Simulation summary

RbTaS3 (space group Cmc21, orthorhombic) / r2SCAN meta-GGA / calculated energy gap: 1.41 eV
K2SnO3 (space group Cmc21, orthorhombic) / r2SCAN+rVV10 / calculated energy gap: 2.91 eV
K2AuAs (space group P-3m1, trigonal) / r2SCAN+rVV10 / calculated energy gap: 0.57 eV
BiCuSeCl2 (space group Cmcm, orthorhombic) / HSE06 hybrid DFT / calculated energy gap: 1.69 eV; vs experimental value: BiCuSeCl2 (Pnma): band gap = 1.33 eV (powder, 300 K, diffuse reflectance)